{"compound": "hexagonal Ti4MoN3", "space_group": "P6_3/mmc", "method": "GFN1-xTB (tight binding)", "volume [Å³ per atom]": 11.5}
{"compound": "tetragonal ordered Hf0.5Ti0.5O2", "space_group": "P-4m2", "method": "r2SCAN", "volume [Å³ per atom]": 10.5}
{"compound": "orthorhombic HfGeTe4", "space_group": "Cmc2_1", "method": "PBE", "volume [Å³ per atom]": 31.9, "lab value": "volume = 29.03 Å³/atom (290 K, diffraction)"}
{"compound": "Zr2SiGeO8", "space_group": "Imm2", "method": "PBEsol", "volume [Å³ per atom]": 10.7}
{"compound": "tetragonal MnCoSn4", "space_group": "I422", "method": "PBEsol", "remark": "not the ground state", "volume [Å³ per atom]": 18.6}
{"compound": "Ga2InP2As", "space_group": "P3m1", "system": "at 6 GPa", "method": "PBEsol", "volume [Å³ per atom]": 21.1}
{"compound": "monoclinic InScO3", "space_group": "P2/m", "method": "PBEsol", "volume [Å³ per atom]": 11.8}
{"compound": "orthorhombic KYTi2O6", "space_group": "Amm2", "method": "MACE-MPA-0+D3(BJ) (machine-learned potential)", "volume [Å³ per atom]": 11.8}
{"compound": "AlZrCN", "space_group": "P4/mmm", "system": "+1.5% biaxial strain in the (001) plane", "method": "PBE", "volume [Å³ per atom]": 11.5}
{"compound": "cubic K2WCl6 (potassium hexachlorotungstate(IV))", "space_group": "Fm-3m", "system": "-0.5% biaxial strain in the (001) plane", "method": "r2SCAN", "volume [Å³ per atom]": 25.8}
{"compound": "monoclinic HfNiGeSi", "space_group": "Pm", "system": "+2.4% biaxial strain in the (001) plane", "method": "PET-OMat-S (machine-learned potential)", "volume [Å³ per atom]": 16.1}
{"compound": "monoclinic Ti2NbVO8", "space_group": "Cm", "system": "-1% biaxial strain in the (001) plane", "method": "PET-OMat-S+D3(BJ) (machine-learned potential)", "volume [Å³ per atom]": 12.6}
{"compound": "HfVO4", "space_group": "P21", "method": "LDA", "remark": "doubtful", "volume [Å³ per atom]": 10.7}
{"compound": "orthorhombic SrZnO2 (strontium zinc oxide)", "space_group": "Pnma", "method": "PBE", "volume [Å³ per atom]": 14.2, "lab value": "volume = 13.90 Å³/atom (diffraction)"}
{"compound": "1T-titanium diselenide", "method": "LDA", "volume [Å³ per atom]": 20.0, "lab value": "volume = 21.80 Å³/atom (diffraction)"}
{"compound": "La2NiAlO6", "space_group": "P4/mmm", "method": "MACE-MPA-0 (machine-learned potential)", "volume [Å³ per atom]": 11.4}
{"compound": "monoclinic ordered Si0.5Ge2.5Sb4", "space_group": "Pm", "method": "PBE", "volume [Å³ per atom]": 34.3}
{"compound": "orthorhombic B3N2As", "space_group": "Imm2", "method": "GFN1-xTB (tight binding)", "volume [Å³ per atom]": 8.2}
{"compound": "monoclinic Ge2SiN4", "space_group": "Cc", "system": "-1.5% biaxial strain in the (001) plane", "method": "PBEsol", "volume [Å³ per atom]": 10.5}
{"compound": "rhombohedral In2Al2O3S3", "space_group": "R3", "system": "at 5 GPa", "method": "MACE-MPA-0 (machine-learned potential)", "volume [Å³ per atom]": 13.9}
{"compound": "rhodochrosite (manganese carbonate)", "space_group": "R-3c", "method": "SevenNet-l3i5 (machine-learned potential)", "volume [Å³ per atom]": 10.8, "lab value": "volume = 10.32 Å³/atom (diffraction)"}
{"compound": "hexagonal Al3P3N8", "space_group": "P-6", "system": "at 15 GPa", "method": "LDA", "volume [Å³ per atom]": 9.9}
{"compound": "tetragonal YInAl2As4", "space_group": "P4/mmm", "method": "PET-OMAD-S (machine-learned potential)", "volume [Å³ per atom]": 21.1}
{"compound": "cubic ordered InP0.25As0.75", "space_group": "P-43m", "system": "+1.6% uniaxial strain along [111]", "method": "PBEsol", "volume [Å³ per atom]": 27.8}
{"compound": "monoclinic ordered Hf0.25Zr0.5Ti0.25O2", "space_group": "Pm", "system": "+1.2% uniaxial strain along [100]", "method": "PBE", "volume [Å³ per atom]": 20.3}
{"compound": "rhombohedral ordered In0.4Ga0.2Al0.4Sb", "space_group": "R3m", "system": "-0.5% uniaxial strain along [1-100]", "method": "PBE", "volume [Å³ per atom]": 32.6}
{"compound": "orthorhombic ordered Hf0.5Zr0.5GeO4", "space_group": "C222", "method": "SevenNet-0 (machine-learned potential)", "volume [Å³ per atom]": 12.8}
{"compound": "ZrTiO4", "space_group": "R-3m", "method": "PET-MAD-S 1.6 (machine-learned potential)", "volume [Å³ per atom]": 10.1}
{"compound": "cubic Mo2Ru", "space_group": "Fm-3m", "system": "at 3 GPa", "method": "LDA", "volume [Å³ per atom]": 16.8}
{"compound": "cubic Li3Au", "space_group": "Fm-3m", "method": "LDA", "volume [Å³ per atom]": 14.0, "lab value": "volume = 15.64 Å³/atom (diffraction)"}
{"compound": "rhombohedral Ru2CoPtSi8", "space_group": "R3m", "method": "vdW-DF-C09", "volume [Å³ per atom]": 14.8}
{"compound": "orthorhombic Ga2AlAs3", "space_group": "Imm2", "system": "+3% biaxial strain in the (001) plane", "method": "PBEsol", "volume [Å³ per atom]": 23.7}